At the GFN1-xTB (tight binding) level, brookite TiO2 (space group Pbca) (-1.6% biaxial strain in the (010) plane) shows a directionally averaged hole effective mass (harmonic mean) of 4.730 m0, a total energy per atom referenced to zero strain of 3.975 meV per atom and a mean in-plane normal stress in the tension-positive convention of -4.227 GPa. Measurements on unstrained TiO2 (anatase, I41/amd) find a hole mass of 0.8 m_e (298 K). According to r²SCAN, cubic ZrCo<sub>2</sub> (space group Fd-3m, no. 227) (+1% (001) biaxial strain) has a mean density of states in a window of roughly ±0.2 eV centred on E<sub>F</sub> of 1.231 states/eV per atom, a total energy per atom referenced to zero strain of 2.530 meV per atom and a mean in-plane normal stress in the tension-positive convention of 2.908 GPa. According to GGA-PBEsol, hexagonal In<sub>3</sub>CuS<sub>3</sub>Te<sub>2</sub> (space group P-62m, no. 189) has a minimum optical phonon frequency ω<sub>min</sub> at the Γ point (imaginary modes negative) of -84.24 cm⁻¹. According to GGA-PBE, orthorhombic Hf<sub>2</sub>N<sub>2</sub>O (space group Imm2, no. 44) has a calculated density of 6.503 g/cm^3, an average nearest-neighbour interatomic distance of 1.989 Å, an a-axis length of 3.534 Å, a lattice parameter b of 10.65 Å, a c of 5.438 Å and an average distance from the Hf site to its 4 nearest neighbors of 2.030 Å. At the optB86b-vdW level, trigonal SnZr<sub>2</sub>CGe<sub>2</sub> (space group P3m1, no. 156) shows a theoretical electronic band gap of 0.00 eV. According to AM05, orthorhombic zinc silicate (space group Pbam, no. 55) (remark: doubtful: it includes the strain energy of another functional's geometry) has a ΔE<sub>f</sub> of -1.86 eV/atom. Experiment gives Zn2SiO4 (willemite, R-3) a formation enthalpy of -1645 kJ/mol (298 K). According to GGA-PBEsol, cubic ordered SrHf<sub>0.5</sub>Zr<sub>0.5</sub>O<sub>3</sub> (space group Fm-3m, no. 225) (P = 15 GPa) has a cell volume per atom of 13.0 Å³ per atom. At the rVV10 level, MoSTe (space group R3m) (-1% uniaxial strain along [1-100]) shows a minimum optical phonon frequency ω<sub>min</sub> at the Γ point (imaginary modes negative) of 152.6 cm⁻¹. At the GGA-PBEsol level, orthorhombic Ti<sub>3</sub>MoAl<sub>8</sub> (space group Imm2, no. 44) shows an a-axis length of 3.901 Å, a lattice parameter b of 3.923 Å, a c of 24.08 Å, a calculated density of 4.103 g/cm^3, an average nearest-neighbour interatomic distance of 2.686 Å and a shortest bond length from Ti to its first coordination sphere of 2.696 Å. At the revPBE level, monoclinic sodium chromite (space group C2/m, no. 12) (+3% (001) biaxial strain) shows a net spin moment of 0.00 μB/atom. At the AM05 level, L10 FeNi (P = 10 GPa) shows a net spin moment of 1.55 μB/atom. As measured, Fe0.5Ni0.5 (alloy, Fm-3m) at ambient pressure has a saturation moment per atom of 1.69 μB (experimental value quoted from Swartzendruber et al.). At the GGA-PBEsol level, 27R-silicon carbide (space group R3m, no. 160) shows an effective mass of electrons of 0.39 m0. Experiment gives SiC (alpha, wurtzite, P63mc) an electron mass of 0.6 m_e (300 K).